Q: What does SevenNet-0 (machine-learned potential) give for W2CoCu (space group P4/mmm) (remark: without LO-TO splitting)?
A: The top optical phonon is 219 cm-1.

Q: What does DFT (PBEsol) give for RuNi (space group No. 123) (remark: without LO-TO splitting)?
A: The top optical phonon is 243 cm-1.

Q: What does PBE+D3(BJ) give for tetragonal BiOI (remark: without LO-TO splitting)?
A: The top optical phonon is 428 cm-1.

Q: What does DFT (PBE) give for Zn2SSe (space group R3m) (remark: without LO-TO splitting)?
A: The top optical phonon is 285 cm-1.

Q: What does DFT (PBE) give for an isolated sheet of AsSbSTe₂ (remark: without LO-TO splitting)?
A: The top optical phonon is 230 cm-1.

Q: What does MACE-MPA-0 (machine-learned potential) give for SrPbO₃ (space group No. 221) (remark: without LO-TO splitting)?
A: The top optical phonon is 609 cm-1.

Task: estimate the PET-OMat-S (machine-learned potential) result for TaWNi6 (space group P-6m2) (remark: without LO-TO splitting).
Answer: top optical phonon 260 cm-1

Q: What does PET-MAD-S 1.6 (machine-learned potential) give for MoHfSiN (space group No. 160) (remark: without LO-TO splitting)?
A: The top optical phonon is 527 cm-1.

Q: What does DFT (PBEsol) give for rutile MoO₂ (remark: without LO-TO splitting)?
A: The top optical phonon is 618 cm-1.
As measured, MoO2 (monoclinic, P21/c) has a highest zone-centre phonon of 740 cm⁻¹ (film, Raman spectroscopy).

Q: What does DFT (PBEsol) give for RbCdF₃ (space group No. 221) (on the lattice of RbZnF3) (remark: without LO-TO splitting)?
A: The top optical phonon is 662 cm-1.

Q: What does MACE-MPA-0 (machine-learned potential) give for InGaPBi (space group No. 25) (remark: doubtful: it relaxed to a cell whose proportions differ from the given one's by over 8%; without LO-TO splitting)?
A: The top optical phonon is 297 cm-1.

Q: What does MACE-MPA-0 (machine-learned potential) give for Mg₂CdZnO₄ (space group No. 123) (remark: without LO-TO splitting)?
A: The top optical phonon is 535 cm-1.